DFT results

When rhombohedral COSe [#160] is calculated with r2SCAN+D3(BJ) (remark: doubtful), the CBM effective mass is 1.51 m_0.

We ran r2SCAN meta-GGA on tetragonal Al3NbMo4 [#123] (-0.5% biaxial strain parallel to (100)) and found that its unit-cell edge length c is 5.727 angstrom, its crystal density is 7.409 g/cc, its average distance from each atom to its closest neighbor is 2.627 angstrom, its minimum first-shell coordination distance d_min of Al is 2.646 angstrom, its first-shell Al bond distance (max.) is 2.863 angstrom and its strain perpendicular to the (100) plane is 0.249 %.

When Hg5ZnSe5Te [P3] (+2% biaxial strain in the (0001) plane) is calculated with r2SCAN meta-GGA, the strain energy is 5.871 meV per atom and the average in-plane stress (σxx + σyy)/2 (tensile > 0) is 1.615 GPa.

We ran DFT (PBEsol) on trigonal Zr6N6TeS2 [#162] and found that its E_form is -1.7 eV atom⁻¹.

When cubic Fe2Al3Ga [#227] is calculated with HSE06 hybrid DFT, the mean atomic volume is 13 Å^3/atom.

We ran DFT (PBEsol) on LiCuAg3Zn4 [Imm2] (+0.5% biaxial strain in the (010) plane) and found that its DOS near EF (about ±0.2 eV) is 0.270 states/eV per atom, its strain energy is 0.396 meV per atom and its average in-plane stress (σxx + σyy)/2 (tensile > 0) is 0.880 GPa.

We ran HSE06 hybrid DFT on trigonal MoTiGaC [#164] (remark: doubtful: it includes the strain energy of another functional's geometry) and found that its E_form is -0.6 eV atom⁻¹.

We ran r2SCAN meta-GGA on a two-dimensional (2D) nanosheet of Ge2SSe3 (remark: doubtful) and found that its valence band maximum below the vacuum level is 6.1 eV.

When Y2PtZn [P4/mmm] is calculated with DFT (PBEsol), the B0 is 87 GPa.

We ran r2SCAN meta-GGA on monoclinic Cs2Ba2STe2 [#12] (in the Cs2Pb2STe2 lattice) (remark: doubtful) and found that its CBM effective mass is 1.24 m_0.

We ran LAK on Ca2IrO4 [I4/mmm] and found that its DOS near EF (about ±0.2 eV) is 0.499 states/eV per atom.

When monoclinic CaSeF [#12] is calculated with AM05 (remark: without LO-TO splitting), the highest phonon wavenumber at q = 0 (without LO–TO splitting) is 352 cm^-1.

We ran HSE03 on tetragonal Co4AgAl5 [#123] and found that its DOS near EF (about ±0.2 eV) is 0.283 states/eV per atom, its spin polarization ratio near the Fermi energy is -7.37 % and its largest atomic spin magnetic moment is 1.201 Bohr magnetons.

When rhombohedral Pb4SnSe2Te3 [#166] is calculated with optPBE-vdW (remark: doubtful), the CBM effective mass is 0.17 m_0.

When PbTiSe3 [Amm2] (on the lattice of PbHfSe3) is calculated with HSE06 hybrid DFT, the theoretical band gap is 0.7 eV.

When Na6CdSn2 [C2/m] is calculated with r2SCAN meta-GGA, the crystal density is 3.117 g/cc, the average distance from each atom to its closest neighbor is 3.041 angstrom, the unit-cell edge length a is 10.25 angstrom, the b-axis lattice constant is 5.458 angstrom, the unit-cell edge length c is 9.350 angstrom and the β angle of the conventional unit cell is 96.63 degrees.

When tetragonal Cs2MnF4 (cesium tetrafluoromanganate(II)) [#139] is calculated with SevenNet-l3i5 (machine-learned potential), the mean atomic volume is 21 Å^3/atom.

We ran r2SCAN+D3(BJ) on rhombohedral As (arsenic) [#166] and found that its hole effective mass (harmonic mean over directions) is 1.078 m_0. Experiment gives As (orthorhombic black-phosphorus type, Cmce) a hole mass of 0.4 m_e (along c, 90 K, NanoARPES).

We ran HSE06 hybrid DFT on Ba2SrTa2O8 [R-3m] (remark: doubtful) and found that its hole effective mass (harmonic mean over directions) is 2.570 m_0.

We ran DFT (PBEsol) on trigonal AgScSe2 [#156] and found that its c13 is 56.96 GPa, its c33 is 107.1 GPa, its c44 is 12.03 GPa, its ν_VRH is 0.381, its vL (polycrystal) is 4.032 km s⁻¹ and its transverse elastic wave velocity in the polycrystal is 1.768 km s⁻¹.

We ran r2SCAN meta-GGA on triclinic YScTl2Se4 [#2] (P2/m ordered phase) and found that its unit-cell edge length a is 4.068 angstrom, its b-axis lattice constant is 7.049 angstrom, its unit-cell edge length c is 8.074 angstrom, its crystal density is 6.435 g/cc and its average distance from each atom to its closest neighbor is 2.908 angstrom.

We ran GAM on orthorhombic Pb2BiInS5 [#36] and found that its CBM effective mass is 0.32 m_0.

When monoclinic In4GaAlAs6 [#8] is calculated with r2SCAN meta-GGA, the E_form is -0.4 eV atom⁻¹.

We ran SevenNet-0 (machine-learned potential) on tetragonal La2Hf2O5Se2 [#139] and found that its B0 is 91 GPa.